Calculated properties

alpha-triphosphorus pentanitride (C2/c, #15) | TPSSh | calculated widest band gap in the vicinity of the Fermi level 4.670 eV | calculated E_LUMO − E_HOMO 4.670 eV; vs experimental value: P3N5 (amorphous): optical gap = 5.1 eV (film, approximate value)
rhombohedral In₃AlP₃As (R3m, #160), Ge-on-As substitution (next to 4 In), on 1 of 6 sublattice sites | LDA (remark: doubtful: it includes the strain energy of another functional's geometry) | substitution energy E_sub 1.14 eV
V5Mo4 (I4/mmm), (110) surface, 12.9 Å film | optPBE-vdW | average DOS within approximately ±0.2 eV of the Fermi level 0.963 states/eV per atom
monoclinic SrSn₅Te₆(010) slab (C2/m, #12), film 6.7 angstroms in thickness | HSE06 | WF 4.67 eV
cubic indium (In) (P4₁32, #213) | r2SCAN | V/N 27.1 A^3/atom; vs experimental value: In (I4/mmm): volume = 26.02 Å³/atom (diffraction)
NbCuSn (Pnma), (001) surface, 11.8 Å film | HSE06 | calculated VBM–CBM gap 0.00 eV
monoclinic ferric arsenate (FeAsO₄) (C2, #5), neutral Fe vacancy, calculated in a cell of 24 atoms | HSE06 | calculated E_LUMO − E_HOMO 2.487 eV | cell spin magnetic moment 4 Bohr magnetons | maximum local spin moment 4.014 Bohr magnetons
tetragonal AgSbH₅F (I4mm, #107) | PBEsol | V/N 13.5 A^3/atom
beta-indium monoselenide (P6₃/mmc, #194), Rh-on-Se substitution, on 1 of 16 sublattice sites | rVV10 (remark: doubtful: the moment doesn't fit the electron count, so bands are partly filled on this k-mesh) | cell spin magnetic moment 0.531 Bohr magnetons | maximum local spin moment 0.069 Bohr magnetons
triclinic Bi₃O₅ (P-1, #2), As-on-Bi substitution (site 1 of 4), on 1 of 12 sublattice sites | M06-SX | calculated widest band gap in the vicinity of the Fermi level 2.870 eV | calculated E_LUMO − E_HOMO 2.870 eV
MoCrC (P3m1) | r2SCAN | average DOS within approximately ±0.2 eV of the Fermi level 0.628 states/eV per atom | Fermi velocity averaged over the Fermi surface 4.415 10⁵ m/s
cubic ordered Sr₀.₇₅Ca₀.₂₅O (Pm-3m, #221), F-on-O substitution (next to 6 Sr), on 1 of 16 sublattice sites | PBEsol (remark: doubtful: the moment doesn't fit the electron count, so bands are partly filled on this k-mesh) | cell spin magnetic moment 0.778 Bohr magnetons | maximum local spin moment 0.025 Bohr magnetons